Simulation summary

formula; space group; case; method; remark; result; experiment
Hf3Ti5Si8; Pm; Sb substituting for Si (site 4 of 8), 1 in 16; r2SCAN; -; average DOS within approximately ±0.4 eV of the Fermi level 0.369 states/eV per atom; -
PbMgKCs; Pm; Sb_{Pb} center, substituted fraction x = 1/12; SevenNet-l3i5 (machine-learned potential); -; substitution energy E_sub -1.1 eV; -
NaTl2CrCl6; P-3m1; (10-10) surface, 11.9 Å film; PBEsol; -; magnetic moment per atom 0.3 μB per atom; -
AlTa2C MAX phase; -; Ag_{Ta} center, substituted fraction x = 1/16; PBEsol; -; substitution energy E_sub 3.3 eV; -
MgCd3Te4; Pm; In substituting for Cd (site 3 of 3), 1 in 12; HSE12s; doubtful; total spin magnetic moment of the cell 1 μB; -
Ni3PtFe2Mn4; P4mm; (110) facet, 4.0 Å thin film; HSE06; -; work function φ 4.0 eV; -
GaAlGeO5; Cmc21; -; TM; doubtful: it includes the strain energy of another functional's geometry; enthalpy of formation -2.2 eV atom⁻¹; -
Ag5SrSe4; Immm; neutral v_{Se} center (6-fold site), 30-atom supercell, referenced to the pure elements; PBEsol; -; formation energy E_f 1.9 eV; -
skippenite (Bi2Se2Te); R-3m; -; r2SCANh; -; "calculated largest energy gap near the Fermi level 1.462 eV; calculated electronic gap between occupied and empty levels 1.462 eV"; Bi2Se2Te (alloy, R-3m): band gap = 0.25 eV (ARPES at 10-80 K)
BiPdCuSe3; P212121; (010) facet, 7.9 Å thin film; PBEsol; -; CBM depth below vacuum 5.1 eV; -
Al4NiRh2Ru; P4mm; (110) facet, 6.3 Å thin film; HSE06; doubtful: it includes the strain energy of another functional's geometry; surface energy 2.2 J m-2; -
In5Ga2P5As2; Imm2; -; PBEsol+D3(BJ); -; "calculated largest energy gap near the Fermi level 0.389 eV; calculated electronic gap between occupied and empty levels 0.389 eV"; -